First-principles data

Within PBEsol+DMFT, TaPdF6 (No. 225) is found to have a calculated band gap of 1.85 eV.

Within LDA, Ga5IrNb (No. 123) (remark: doubtful: it includes the strain energy of another functional's geometry) is found to have a formation enthalpy of -0.29 eV/atom.

Within MGGAC, Al2Co4MoTa (No. 123) (-0.75% isotropic strain within the (001) plane) is found to have a DOS near E_F (about ±0.2 eV) of 0.277 states/eV per atom, a degree of spin polarisation around E_F of 94.47 % and a maximum atom-resolved spin moment of 1.301 μB.

Within EAM (force field), Pt8CoFe2 (No. 12) is found to have a lowest zone-center optical phonon frequency (negative if imaginary) of 74.92 cm^-1.

Hf2Ge2TiO10 (No. 160) was studied in PBEsol, where its formation enthalpy equals -2.46 eV/atom.

Within HSE06, Mo4WNb5 (No. 123) is found to have a calculated band gap of 0.00 eV.

Within PBEsol, Cu4Pt5Mo (No. 123) is found to have a formation enthalpy of -0.19 eV/atom.

Within PBEsol, W7Hf2 (No. 164) is found to have a DOS near E_F (about ±0.2 eV) of 0.662 states/eV per atom.

Within r2SCAN, Hf2Y4As5P (No. 8) (uniaxial strain ∥ [010]: +2.4%) is found to have a longest Y bond length in the first coordination shell of 2.904 Å and an average lateral strain of -0.595 %.

Within PBEsol, CuUP2 (No. 139) (ε_biax = +4.5% in the (001) plane, all other strains zero) is found to have a DOS near E_F (about ±0.2 eV) of 1.618 states/eV per atom, a degree of spin polarisation around E_F of 77.12 %, a maximum atom-resolved spin moment of 1.545 μB, a ΔE vs. the undeformed cell of 55.88 meV/atom and an avg. in-plane stress (+ = tension) of 11.08 GPa.

Within r2SCAN, PbInCa (No. 194) (P = 2 GPa) is found to have a volume per atom of 27.4 Å^3/atom.

Zr2HfC2 (No. 71) was studied in r2SCAN, where its a equals 3.317 Å, its lattice parameter b equals 4.698 Å, its cell parameter along the c axis equals 9.907 Å, its density ρ equals 8.282 g/cm^3 and its mean nearest-neighbour distance equals 2.284 Å.

MnTiF6 (P-1) was studied in r2SCAN, where its VRH shear modulus G equals 22.21 GPa, its Hill-averaged Young's modulus equals 43.97 GPa, its maximum atom-resolved spin moment equals 4.392 μB, its Poisson's ratio ν_H in the Hill approximation equals -0.010, its speed of sound (longitudinal, polycrystalline) equals 3.673 km s⁻¹ and its v_t (polycrystal) equals 2.610 km s⁻¹.

Within PBEsol, SnGaZnAs3 (No. 44) is found to have a volume per atom of 24.3 Å^3/atom.

Au2ScAsSe4 (I-4) was studied in HSE06, where its density ρ equals 6.348 g/cm^3, its mean nearest-neighbour distance equals 2.591 Å, its a equals 6.000 Å, its cell parameter along the c axis equals 12.06 Å and its average Sc-site bond length (4 nearest neighbors) equals 2.591 Å.

Within r2SCAN, Y4SeTe5 (No. 12) (-2.4% isotropic strain within the (010) plane) is found to have a DOS near E_F (about ±0.2 eV) of 0.094 states/eV per atom, a ΔE vs. the undeformed cell of 9.428 meV/atom and an avg. in-plane stress (+ = tension) of -1.889 GPa.

Within HSE06, RuCrP (No. 62) (+2.4% isotropic strain within the (001) plane) is found to have a calculated minimum vertical band gap of 0.366 eV and a maximum atom-resolved spin moment of 3.391 μB.

Ca2Cs2H2Cl3F (No. 67) was studied in r2SCAN (remark: doubtful), where its hole eff. mass (directional harmonic avg.) equals 3.146 m₀.

y-Y2Si2O7 (+1% isotropic strain within the (001) plane) was studied in r2SCAN, where its hole eff. mass (directional harmonic avg.) equals 4.572 m₀, its ΔE vs. the undeformed cell equals 1.621 meV/atom and its avg. in-plane stress (+ = tension) equals 2.290 GPa.

Within r2SCAN, Cu2Ni2NbTi (No. 164) is found to have a volume per atom of 12.9 Å^3/atom.

Within r2SCAN, Rb2TiBrCl5 (I4mm) (+1.5% uniaxial strain along [110]) is found to have a volume per atom of 28.7 Å^3/atom.

Within r2SCAN, HfAg3F7 (No. 8) is found to have a min. Ag–1NN distance of 2.282 Å and a longest Ag bond length in the first coordination shell of 2.970 Å.

C16H22O8 (No. 2) was studied in r²SCAN+D3(BJ) (remark: doubtful: two programs disagree under rVV10), where its a equals 6.531 Å. In the lab, it shows a = 7.752, b = 9.354, c = 6.814 Å (293 K, X-ray diffraction, on the paper's own axes).

Within EAM (force field), Cu3AgPd2 (No. 139) (remark: doubtful: it relaxed to a cell whose proportions differ from the given one's by over 8%) is found to have a stiffness matrix element C11 of 221.7 GPa, a stiffness matrix element C12 of 55.28 GPa, a stiffness matrix element C13 of 135.1 GPa, a stiffness matrix element C33 of 157.6 GPa and a stiffness matrix element C44 of 65.29 GPa.

KPH (No. 1) (uniaxial [100] strain of +3%, laterally clamped) was studied in GW (G0W0 from r²SCAN), where its calculated band gap equals 3.79 eV.

Within PET-OMAD-S (machine-learned potential), Ag5LaSe4 (No. 12) is found to have a VRH shear modulus G of 6.52 GPa, a Hill-averaged Young's modulus of 18.67 GPa, a Poisson's ratio ν_H in the Hill approximation of 0.431, a speed of sound (longitudinal, polycrystalline) of 2.756 km s⁻¹, a v_t (polycrystal) of 0.957 km s⁻¹ and a Debye characteristic temperature from elastic data of 113.6 K.

Within PBEsol, AgAsF4 (No. 31) is found to have a conduction-band effective mass of 0.78 m₀.

Within HISS, C10H3Br2Cl2IN2 (No. 1) is found to have a calculated band gap of 4.49 eV.

AgLa3O6 (No. 10) was studied in vdW-DF2, where its calculated minimum vertical band gap equals 0.801 eV.

Within rSCAN, orthorhombic AgCNS (uniaxial strain ∥ [001]: +2%) is found to have a conduction-band effective mass of 0.77 m₀.

Within HSE06, Ag9Al5In (R3) is found to have a formation enthalpy of 0.00 eV/atom.

Within SOGGA, ScY2AlGaN5 (Cm) (remark: doubtful) is found to have a conduction-band effective mass of 1.00 m₀.